DFT results

1. trigonal Rb2KTa2NbO9 (No. 156): r²SCAN cell volume per atom 13.2 Å3/atom
2. tetragonal Zr6In4AlGa (No. 139): r²SCAN cell volume per atom 20.9 Å3/atom
3. tetragonal Cs2NiPdC4N4Br2 (No. 139): optPBE-vdW cell volume per atom 22.9 Å3/atom
4. monoclinic ordered Mg0.5Cd0.5Te (No. 8): PBEsol cell volume per atom 33.8 Å3/atom
5. B11 TiAu (No. 129): r²SCAN cell volume per atom 16.8 Å3/atom; vs experiment: TiAu (Pm-3m): volume = 17.23 Å³/atom (diffraction)
6. tetragonal WRu2 (No. 141): PBEsol cell volume per atom 14.2 Å3/atom
7. Ta2MoPd (P4/mmm): PET-OMat-S (machine-learned potential) cell volume per atom 16.9 Å3/atom
8. tetragonal YPd6Sb (No. 123): PBEsol cell volume per atom 16.2 Å3/atom
9. La2Cu2SO3 (R-3m): PBEsol cell volume per atom 20.8 Å3/atom
10. rhombohedral In5N2PAs2 (No. 160): PBEsol cell volume per atom 22.1 Å3/atom
11. Hf3Cu4Si2 (P-62m): MACE-MPA-0 (machine-learned potential) cell volume per atom 15.2 Å3/atom
12. perovskite RbCuF3 (No. 140): PBEsol cell volume per atom 13.8 Å3/atom
13. orthorhombic MoReS2Te2 (No. 44): r²SCAN cell volume per atom 22.2 Å3/atom
14. monoclinic InZr5N4 (No. 12): BEEF-vdW cell volume per atom 15.0 Å3/atom
15. Sr3CaZn4O8 (Pm): MACE-MPA-0 (machine-learned potential) cell volume per atom 13.9 Å3/atom
16. hexagonal ScTi2Zn6 (No. 191): r²SCAN+rVV10 cell volume per atom 15.4 Å3/atom
17. orthorhombic Pt5PdNi6 (No. 71): PBEsol cell volume per atom 12.8 Å3/atom
18. cubic Ta3Pd (No. 223): PBEsol cell volume per atom 16.9 Å3/atom
19. tetragonal BaCuSi (No. 129): r²SCAN cell volume per atom 28.7 Å3/atom
20. orthorhombic IrIn2O6 (No. 58): PET-MAD-S 1.6 (machine-learned potential) cell volume per atom 13.1 Å3/atom
21. hexagonal Cu6AuSn (No. 187): PET-MAD-S 1.6 (machine-learned potential) cell volume per atom 13.6 Å3/atom
22. monoclinic Te4AsP3S2 (No. 8): PET-OMAD-S+D3(BJ) (machine-learned potential) (remark: doubtful: it relaxed to a cell whose proportions differ from the given one's by over 8%) cell volume per atom 21.6 Å3/atom
23. orthorhombic La3YSb3Bi (No. 71): PBEsol cell volume per atom 32.8 Å3/atom
24. monoclinic ordered BaCaSnAs1.5P0.5 (No. 8): HSE06 cell volume per atom 30.0 Å3/atom
25. monoclinic ordered LuTe0.5Se0.25S0.25 (No. 10): r²SCAN cell volume per atom 23.9 Å3/atom
26. orthorhombic ordered Ga0.25Al0.75P0.5As0.5 (No. 38): PET-OMat-S+D3(BJ) (machine-learned potential) cell volume per atom 21.5 Å3/atom
27. tetragonal Ni4CuAl5 (No. 123): r²SCAN cell volume per atom 11.9 Å3/atom
28. Ca3Bi3As2PSe3 (Cm): r²SCAN cell volume per atom 26.8 Å3/atom
29. CuPdAu10 (C2/m): PET-MAD-S 1.6 (machine-learned potential) cell volume per atom 17.1 Å3/atom
30. ZrTiSi2Te2 (P4mm): HISS (remark: doubtful: it relaxed to a cell whose proportions differ from the given one's by over 8%) cell volume per atom 21.5 Å3/atom
31. rhombohedral BaZrO3 (No. 167): r²SCAN+D3(BJ) cell volume per atom 14.7 Å3/atom; vs experiment: BaZrO3 (Pm-3m): volume = 14.73 Å³/atom (diffraction)
32. CaPt2GaSi (P4/nmm): PBEsol cell volume per atom 17.7 Å3/atom